Simulation summary

Within PBE+D3(BJ), InGa₃Te₂Se₂ (P3m1) (uniaxial strain ε = -1% along [0001]) is found to have a lattice constant a of 4.002 Å, a lattice constant c of 16.18 Å, a density of 5.454 g/cm³, a mean distance to the nearest neighbour of 2.572 Å, a shortest distance from Ga to its first shell of neighbours of 2.442 Å and a longest distance from Ga to its first shell of neighbours of 2.650 Å.

Within MACE-MPA-0 (machine-learned potential), MnFeSi4 (I422) is found to have a bulk modulus of 139 GPa.

Within rVV10, TlHgCl3 (Pm-3m) (remark: doubtful: it includes the strain energy of another functional's geometry) is found to have an energy of formation of -0.85 eV per atom.

Within MACE-MPA-0 (machine-learned potential), B6N5P (Cm) is found to have a volume of 6.9 Å³ per atom.

wurtzite AlN was studied in DFT-LDA, where its elastic constant C33 equals 368.8 GPa, its elastic constant C44 equals 119.3 GPa, its Poisson's ratio (Hill average) equals 0.240, its Vickers hardness (empirical estimate) equals 19.32 GPa, its longitudinal speed of sound in a polycrystal equals 10.56 km/s and its transverse speed of sound in a polycrystal equals 6.177 km/s. As measured, it has a C33 of 395 GPa (wurtzite), a C44 of 118 GPa (hexagonal, single crystal, 298 K), a Poisson's ratio of 0.25 (ceramic, hot-pressed), a Knoop hardness of 12 GPa (295 K), a longitudinal speed of sound of 10400 m/s, or 10.4 km/s (single crystal, thickness extensional mode) and a transverse speed of sound of 6.4 km/s (from the single-crystal elastic constants).

Mn₂SbBr (R3m) was studied in rev-vdW-DF2, where its net moment equals 0.00 μB per atom.

InGaAlP3 (P3m1) (+2% biaxial strain in the (0001) plane) was studied in PET-OMat-S (machine-learned potential), where its energy relative to the unstrained cell equals 8.383 meV/atom and its mean in-plane stress, positive in tension equals 2.879 GPa.

Within GGA-PBEsol, LiPdGa₂ (Fm3̄m) (with the lattice vectors of LiPdAl₂) is found to have a mean distance to the nearest neighbour of 2.618 Å and a mean distance from the Ga site to its 8 nearest neighbours of 2.618 Å.

B2 RuAl (6 GPa) was studied in DFT-LDA, where its volume equals 12.6 Å³ per atom. Measurements on RuAl (Pm-3m) at ambient pressure find a volume of 13.39 Å³/atom (diffraction).

α-quartz BeF2 (P3121) was studied in GGA-PBE (remark: doubtful), where its hole mass (harmonic mean over directions) equals 7.349 m_e.

Within rev-vdW-DF2, ordered WTe₁.₇₅S₀.₂₅ (Cm) is found to have a mean distance from the W site to its 6 nearest neighbours of 2.698 Å.

Within rigid-ion Morse (force field), SnSiO4 (P2) (+1.6% biaxial strain in the (100) plane, other dimensions held) is found to have an energy relative to the unstrained cell of 1.861 meV/atom and a mean in-plane stress, positive in tension of 1.231 GPa.

Within r²SCAN, ordered W₀.₅Mo₀.₅Te₂ (Pm) (under +4.5% shear between [010] and [001]) is found to have a density of states within about 0.4 eV of the Fermi level of 0.273 states/eV per atom.

HfZr₂TiSe₈ (P2/m) was studied in r2SCAN+D3(BJ), where its shortest distance from Zr to its first shell of neighbours equals 2.661 Å and its longest distance from Zr to its first shell of neighbours equals 2.696 Å.

Within GGA-PBEsol, ordered Hf₀.₅Zr₀.₅O₂ (P4̄m2) (uniaxial strain ε = -2% along [001]) (remark: without LO-TO splitting) is found to have a top optical phonon of 677 cm⁻¹.

Mn₃Ru₃In₂C₂ (P4mm) (under +3.6% shear between [001] and [110]) was studied in GGA-PBE, where its net moment equals 0.76 μB per atom.